DFT results

DFT (PBE) run on ordered SnSe0.75S1.25 (Cm) (remark: doubtful: it includes the strain energy of another functional's geometry) finished: heat of formation = -0.29 eV/atom
SevenNet-0 (machine-learned potential) run on Pb3Cd3Se2STe3 (Cm) finished: heat of formation = -0.45 eV/atom
r²SCAN+rVV10 run on Ti-Ag compound Ti2Ag (I4/mmm) (remark: doubtful: it includes the strain energy of another functional's geometry) finished: heat of formation = -0.04 eV/atom; vs measured: formation enthalpy -6.901 kJ/mol (powder, direct synthesis calorimetry)
PET-OMat-S (machine-learned potential) run on half-Heusler MgNiBi (F-43m) finished: heat of formation = -0.18 eV/atom
PBE+D3(BJ) run on zinc-blende GaSb (F-43m) (remark: doubtful: it includes the strain energy of another functional's geometry) finished: heat of formation = -0.09 eV/atom; vs measured: formation enthalpy -41.8 kJ/mol (298 K)
PET-OMat-S (machine-learned potential) run on Li3Mg2 (C2/m) finished: heat of formation = -0.04 eV/atom
WC run on Mg4SnGeSi2N8 (P1) (remark: doubtful: it includes the strain energy of another functional's geometry) finished: heat of formation = -0.89 eV/atom
PET-MAD-S 1.6+D3(BJ) (machine-learned potential) run on ordered InTe0.5Se0.5 (P3m1) finished: heat of formation = -0.55 eV/atom
DFT-LDA run on Au-Cu-In-Sn compound Au3Cu3In2Sn (P3m1) (remark: doubtful: it relaxed to a cell whose proportions differ from the given one's by over 8%) finished: heat of formation = 0.07 eV/atom
DFT-LDA run on epsilon-InSe (P-6m2) (remark: doubtful: it includes the strain energy of another functional's geometry) finished: heat of formation = -0.47 eV/atom; vs measured: InSe (phase not stated): formation enthalpy -28.2 kcal/mol, or -0.611 eV/atom (298 K, combustion calorimetry)
r2SCAN meta-GGA run on As2S3, 2D sheet (remark: doubtful: it includes the strain energy of another functional's geometry) finished: heat of formation = -0.15 eV/atom
PBE+D3(BJ) run on W2MoS3Se3 (Cm), sheet, 1 layer finished: heat of formation = -0.67 eV/atom
PET-OMAD-S (machine-learned potential) run on InGaAl4P4As2 (C2) finished: heat of formation = -0.44 eV/atom
MACE-MPA-0+D3(BJ) (machine-learned potential) run on cadmium indium sulfide CdIn2S4 (I-4) finished: heat of formation = -0.67 eV/atom
MACE-MPA-0 (machine-learned potential) run on TiTaGeSi3 (C2) finished: heat of formation = -0.45 eV/atom
PBEsol+D3(BJ) run on strontium copper antimonide SrCu2Sb2 (P4/nmm) (remark: doubtful: it includes the strain energy of another functional's geometry) finished: heat of formation = -0.45 eV/atom
SevenNet-l3i5 (machine-learned potential) run on platinum telluride PtTe (R-3m) (remark: doubtful: it includes the strain energy of another functional's geometry) finished: heat of formation = -0.36 eV/atom
PET-OMat-S (machine-learned potential) run on CdZnS2 (R3m) finished: heat of formation = -0.70 eV/atom
r²SCAN+D3(BJ) run on ordered In0.5Ga0.5S (R3m) finished: heat of formation = -0.75 eV/atom
DFT (PBEsol) run on GaAlS3 (C2/m) finished: heat of formation = -0.79 eV/atom
DFT (PBE) run on TiNbO4 (Pmn21) (remark: doubtful: it includes the strain energy of another functional's geometry) finished: heat of formation = -2.78 eV/atom
PET-MAD-S 1.6 (machine-learned potential) run on ordered Al0.75In0.25N (P3m1) finished: heat of formation = -1.18 eV/atom
DFT (PBEsol) run on BaPbMoWO8 (I-4) finished: heat of formation = -2.27 eV/atom
DFT-LDA run on scandium indium nitride Sc2InN3 (C2/m) finished: heat of formation = -1.52 eV/atom
PET-OMat-S (machine-learned potential) run on CdHgSSe (R3m) finished: heat of formation = -0.38 eV/atom
PET-OMat-S (machine-learned potential) run on aluminum iron silicide AlFe2Si (Fm-3m) finished: heat of formation = -0.46 eV/atom
PET-OMat-S (machine-learned potential) run on Ru-Rh-Co-Al compound RuRh2CoAl4 (P4mm) finished: heat of formation = -0.86 eV/atom
PET-OMat-S (machine-learned potential) run on GeBi2Se2Te2 (R3m), 2D sheet, 1 layer thick (remark: doubtful: it includes the strain energy of another functional's geometry) finished: heat of formation = -0.22 eV/atom
r2SCAN meta-GGA run on Y3InP4 (Pm-3m) (remark: doubtful) finished: heat of formation = -1.37 eV/atom
SevenNet-l3i5+D3(BJ) (machine-learned potential) run on yttrium indium aluminum oxide YInAl2O6 (Imm2) finished: heat of formation = -2.84 eV/atom
DFT (PBE) run on In2GaAsP2 (P4mm) finished: heat of formation = 0.02 eV/atom
PET-MAD-S 1.6 (machine-learned potential) run on MoReS2Se2 (Cm) (remark: doubtful: it includes the strain energy of another functional's geometry) finished: heat of formation = -0.56 eV/atom